Computed values

crystal; symmetry; case; expt.; functional; remark; result
Al₄Ni₅Ru; P3m1; -; -; PBEsol; -; "theoretical density 6.640 g/cm^3; ⟨dNN⟩ 2.481 Å; unit-cell edge length a 2.671 Å; cell parameter along the c axis 20.34 Å; mean distance d_avg of the 12 nearest atoms from the Al site 2.680 Å"
AlAsGaP; Pmm2; -; -; TASK; -; calculated direct band gap 2.390 eV
MnS2; Fmm2; -; MnS2 (pyrite, Pa-3): ordered moment = 5 μB (for Mn); r2SCAN+D3(BJ); -; "electronic DOS in a window of about ±0.2 eV centered on the Fermi energy 0.328 states/eV per atom; ⟨vF⟩ 3.929 10⁵ m/s; degree of spin polarisation around EF 97.37 %; largest on-site spin moment 3.362 μB"
Ag₆Au₂Mn; P1̄; +1% strain applied along the [100] axis; -; WC; -; magnetization M 0.47 μB per atom
Ru₃Se₄; R3̄m; -; -; TM; doubtful: it includes the strain energy of another functional's geometry; formation energy per atom 0.01 eV atom⁻¹
Zn3InGaSe6; R3; -; -; SevenNet-0 (machine-learned potential); -; lowest zone-center optical phonon frequency (negative if imaginary) 50.14 cm^-1
C₇H₅Br₂NO₂; P1̄; pressurized to 3 GPa; C7H5Br2NO2 (P-1) at ambient pressure: volume = 12.35 Å³/atom (293 K, diffraction); rVV10; -; volume 10.5 Å3/atom
lutetium orthotantalate; I4₁/a; -; -; r2SCAN; -; formation energy per atom -3.54 eV atom⁻¹
CdPbSTe; R3m; (0001) plane strained biaxially by +3%; -; LAK; -; calculated band-gap energy 0.67 eV
NiPt₅Zn₄; P4/mmm; -; -; PBEsol; -; formation energy per atom -0.42 eV atom⁻¹
Mo₃Nb₂Ta; P2/m; biaxially strained by -1.5% in the (001) plane, cell otherwise fixed; -; r2SCAN; -; "⟨dNN⟩ 2.728 Å; minimum first-shell distance around Mo 2.725 Å; distance from molybdenum to the furthest atom in its first coordination sphere 2.808 Å"
OVZr₃; Cmcm; moments aligned ferromagnetically; -; PBEsol; -; "electronic DOS in a window of about ±0.2 eV centered on the Fermi energy 1.018 states/eV per atom; degree of spin polarisation around EF -7.48 %; largest on-site spin moment 1.148 μB"
O₅Zr₃; C2/c; -; -; PBEsol; doubtful: the average over energy may be far from the value at the Fermi level itself, and can even change the other way; electronic DOS in a window of about ±0.4 eV centered on the Fermi energy 0.379 states/eV per atom
KO₃Ru; P2₁/c; -; -; HSE06; doubtful: the k-points may have missed a band edge, or a crossing of bands; calculated band-gap energy 2.33 eV
IrPt₃W₄; Fmm2; -; -; PET-OMat-S (machine-learned potential); -; incompressibility 292 GPa
CuS₂Sc; R3̄m; -; -; revTPSS; -; orientationally averaged effective hole mass (harmonic average) 0.499 mₑ